Crystal & Space group & Case & measured & Method & Remark & E$_f$ [eV atom⁻¹] \\
\hline
CaAl2TiO6 & R32 & - & - & MACE-MPA-0+D3(BJ) (machine-learned potential) & - & -3.10 \\
ordered Zn$_{0.5}$Hg$_{0.5}$Se$_{0.25}$S$_{0.25}$Te$_{0.5}$ & Pmm2 & - & - & PBE+D3(BJ) & - & -0.33 \\
Fe$_6$AlBiN$_2$ (iron aluminum bismuth nitride) & Fm-3m & - & - & DFT (PBEsol) & - & -0.06 \\
WMoO$_5$ (tungsten molybdenum oxide) & Amm2 & - & - & DFT (PBEsol) & - & -2.09 \\
ordered In$_{0.75}$Ga$_{0.25}$P & Cm & - & - & DFT (LDA) & doubtful: it includes the strain energy of another functional's geometry & -0.23 \\
ordered CaHf$_{0.5}$Zr$_{0.5}$O$_3$ & P4/mmm & - & - & DFT (PBE) & doubtful: it includes the strain energy of another functional's geometry & -3.20 \\
PbZnSSe & P-6m2 & - & - & rev-vdW-DF2 & - & -0.46 \\
In2GeSiO7 & Cm & - & - & PBE+D3 & doubtful: it includes the strain energy of another functional's geometry & -1.99 \\
ScBN$_2$ & Cm & - & - & rev-vdW-DF2 & - & -1.24 \\
AgCuIn2 & P3m1 & - & - & DFT (LDA) & doubtful: it includes the strain energy of another functional's geometry & 0.15 \\
Ba$_2$FeVO$_6$ (barium iron vanadium oxide) & P4/mmm & - & - & DFT (PBE) & - & -2.32 \\
Sn4S5Se3 & Pm & Pm order with 46% unlike pairs & - & revTPSS & doubtful: it includes the strain energy of another functional's geometry & -0.43 \\
Pt-Fe compound PtFe & R-3m & - & PtFe (P4/mmm): formation enthalpy -46 kJ/mol (high-temperature direct synthesis calorimetry) & revTPSS & doubtful: it includes the strain energy of another functional's geometry & -0.11 \\
NaHZr2O5 & Cm & - & - & DFT (PBE) & doubtful: it includes the strain energy of another functional's geometry & -2.62 \\
Zr$_2$WTiSi$_4$ (zirconium tungsten titanium silicide) & Pm & - & - & DFT (r2SCAN) & - & -0.62 \\
ordered Cd$_{0.25}$Mg$_{0.75}$O & P4mm & - & - & PBE+D3(BJ) & - & -1.89 \\